With PBEsol, we obtain for the point defect In_Sn in SnPbAg2Se4 in I-4 (1 in 4) a unit cell dimension a of 6.099 Å, a lattice parameter c of 12.61 Å, an average distance from the dopant site to its 4 nearest neighbors of 2.606 Å and a relative change in mean atomic volume of -0.712 %.
With PBE+D3(BJ), we obtain for a nanosheet of Bi2ScSbTe6 in Cm (1 layer) (remark: doubtful) an electron band mass of 0.17 m_0.
Calculations on BaPb3S4O12 in Pm with PBEsol yield an average volume per atom of 15.0 Å³ per atom.
Calculations on the Ta2O5 (010) surface in Cmmm (6.5 Å film) with MACE-MPA-0 (machine-learned potential) yield a surface energy γ of 0.70 J m⁻².
Calculations on a nanosheet of monoclinic GaTe (2 layers) with PBE+D3 yield a CBM depth below vacuum of 3.64 eV.
Calculations on SnO2 in Pbca with MACE-MPA-0 (machine-learned potential) yield a ΔE_f of -1.77 eV atom⁻¹. When SnO2 (tetragonal, P42/mnm) is measured, the formation enthalpy is -580.7 kJ/mol, or -2.006 eV/atom (298 K).
Calculations on the BiAgS2 (11-20) surface in R-3m (4.1 Å film) with HSE06 yield a computed direct gap E_g,dir of 3.110 eV.
With PBEsol, we obtain for the Sn3PbO8 (010) surface in Cmmm (10.3 Å film) an average nearest-neighbor distance of 2.047 Å, a distance between the top and bottom atomic planes of the slab of 9.483 Å and a smallest interatomic separation of 1.994 Å.
With r²SCAN+rVV10, we obtain for the Pd4Se (001) surface in P-42_1c (5.6 Å film) (remark: doubtful: it includes the strain energy of another functional's geometry) a surface energy γ of 1.38 J m⁻².
With r²SCAN, we obtain for beta-Co a density of states N(E) averaged over approximately E_F ± 0.4 eV of 0.751 states/eV per atom, an electron spin polarization in an energy window around E_F of -66.99 % and a maximum local spin moment of 1.917 μ_B. Experimentally, Co (cubic close-packed (fcc), nanocrystalline, Fm-3m) has an ordered moment of 1.8 μB (film, 21.6 nm, for Co, 300 K, SQUID magnetometry).
With PBE, we obtain for YSc5N6 in C2/m a unit cell dimension a of 16.85 Å, a lattice parameter b of 3.244 Å and a lattice parameter c of 5.623 Å.
With r²SCAN+rVV10, we obtain for the hexagonal close-packed Ni (10-10) surface (10.6 Å film) a computed E_g of 0.00 eV. Measurements on bulk Ni (phase not stated) find a band gap of 0 eV (a metal, no gap).
With r²SCAN, we obtain for the point defect H_i⁰ in 2H-MoTe2 in P6_3/mmc (24-atom cell, Te-rich) (remark: doubtful: it includes the strain energy of another functional's geometry) a ΔE_f of 0.80 eV.
Calculations on a neutral Al-on-Sb antisite in Al2PSb in P-4m2 (32-atom cell, from the pure elements) with LDA (remark: doubtful: it includes the strain energy of another functional's geometry) yield a ΔE_f of 2.52 eV.
With HSE06, we obtain for the InScYN3 (010) surface in Imm2 (7.1 Å film) an IP of 4.39 eV.
With PET-OMAD-S (machine-learned potential), we obtain for the Al2Pd (111) surface in Fm-3m (17.2 Å film) a surface energy γ of 1.15 J m⁻².
With PBEsol, we obtain for AlGa3Sc2N6 in Cm a harmonic mean of the directional hole effective masses of 0.748 m_0.
With PBE, we obtain for a (11-20)-oriented film of Sn2LiAs2 (about 8 Å thick, with Al for the outermost Sn) (remark: doubtful) an E_vac − E_F of 4.43 eV.
With PBE, we obtain for the point defect Br_Sr⁰ in SrBr2 in Pnma (24-atom cell, Br-rich) a ΔE_f of 0.76 eV.
With PBE, we obtain for GeHf2SnSi2N8 in Pm an electron band mass of 0.38 m_0.
Calculations on a nanosheet of 1T-TaS2 (5 layers) with PBE+D3(BJ) yield a density of states N(E) averaged over approximately E_F ± 0.2 eV of 0.473 states/eV per atom.
Calculations on the point defect Pb_In in AlGaInSb3 in P3m1 (under +1% of biaxial strain in the (0001) plane (on the ordered crystal's own axes), 1 in 4) with AM05 yield a computed E_gap (HOMO-LUMO) of 0.000 eV.
With r²SCAN, we obtain for the (110) surface of SiGeO4 in I41md (4.3 Å film) a CBM depth below vacuum of 5.22 eV.
Calculations on a (11-20)-oriented film of TiS (about 11 Å thick, with Se for the outermost S) with PW91 yield a net magnetization of 0.23 μB/atom.
With r²SCAN+D3(BJ)-ATM, we obtain for the point defect V_S⁰ (next to 2 Nb and 1 Sn) in SnNbS4 in P2/m (24-atom cell) a density of states N(E) averaged over approximately E_F ± 0.4 eV of 0.306 states/eV per atom.
Calculations on Al3AsN2 in Cmc2_1 with HSE06@PBE yield a computed E_g of 2.71 eV.
With RPBE, we obtain for the ordered NiGe0.5Si0.5 (100) surface in P2_1 (4.5 Å film) an E_vac − E_F of 4.32 eV.
Calculations on a nanosheet of Bi2SSeTe in R3m (2 layers) with HSE06@PBE (remark: doubtful) yield an IP of 5.72 eV.
With HSE06@PBE, we obtain for the (11-20) surface of ferroelectric LiNbO3 in R3c (10.3 Å film) a computed direct gap E_g,dir of 5.050 eV. When bulk LiNbO3 (R3c) is measured, the smallest direct gap is 4.12 eV (optical absorption).
Calculations on the PdFe (10-10) surface in R-3m (4.7 Å film) with MEAM (force field) yield a surface energy γ of 1.95 J m⁻².
Calculations on the point defect As_Si in NiSi2 in Fm-3m (1 in 16) with PBEsol (remark: doubtful: it includes the strain energy of another functional's geometry) yield a substitutional energy of 0.86 eV.
Calculations on the point defect V_O⁰ in low cristobalite (SiO2) (24-atom cell, O-rich) with PBEsol (remark: doubtful) yield a ΔE_f of 5.21 eV.